{"compound": "WB2P4", "space_group": "P63/mmc", "method": "HSE06", "atomic volume [Å3/atom]": 13.5}
{"compound": "CsK4Ba", "space_group": "P-3m1, no. 164", "method": "r2SCAN", "net transport spin polarization along the majority-spin direction [%]": 0.00, "minimum directional plasma frequency [eV]": 2.74, "ω_p (maximum over directions) [eV]": 3.17, "bulk resistivity times mean free path, ρ_0λ [10⁻¹⁶ Ω m²]": 29.2, "resistivity–mean free path product along the most favorable axis [10⁻¹⁶ Ω m²]": 25.9, "product of bulk resistivity and mean free path along the least favourable axis [10⁻¹⁶ Ω m²]": 39.2}
{"compound": "BaGe", "space_group": "Cmcm, no. 63", "method": "r2SCAN", "atomic volume [Å3/atom]": 33.1, "experimental value": "volume 32.45 Å³/atom (diffraction)"}
{"compound": "MgSe", "space_group": "P4_2/mnm, no. 136", "system": "temperature: 300", "method": "Boltzmann equation in PET-MAD, on a structure that the potential relaxed and DFT didn't", "ratio of coherences' conductivity κ_C to total lattice thermal conductivity at 300 K (Boltzmann equation, machine-learned force field) [%]": 0.88, "4ph share of the total scattering rate of heat-carrying phonons at 300 K (phonon BTE with an ML potential) [%]": 11.8, "MLIP-BTE mean free path Λ_50 at 50% thermal conductivity accumulation at 300 K [nm]": 47.1, "lattice contribution to the a-axis thermal conductivity at 300 K (MLFF + BTE) [W/mK]": 8.78, "lattice thermal conductivity along the b axis at 300 K from the Boltzmann transport equation with a machine-learning potential [W/mK]": 8.78, "lattice thermal conductivity along [001] at 300 K obtained by solving the BTE with MLIP force constants [W/mK]": 12.23}
{"compound": "TiV2Mo6", "space_group": "P-31m, no. 162", "method": "revTPSS", "mass density [g/cm^3]": 8.99, "total DOS at the Fermi energy [per eV per atom]": 0.71}
{"compound": "LuHfC2", "space_group": "R-3m, no. 166", "method": "r2SCAN", "shear modulus [GPa]": 131, "modulus of elasticity [GPa]": 318}
{"compound": "LaCu3O4", "space_group": "Pm-3n", "method": "r2SCAN", "computed band gap [eV]": 0.00}
{"compound": "CaYHf2N4", "space_group": "Imma, no. 74", "method": "r2SCAN, from the optical spectrum", "plasma frequency of the conduction electrons [eV]": 4.90}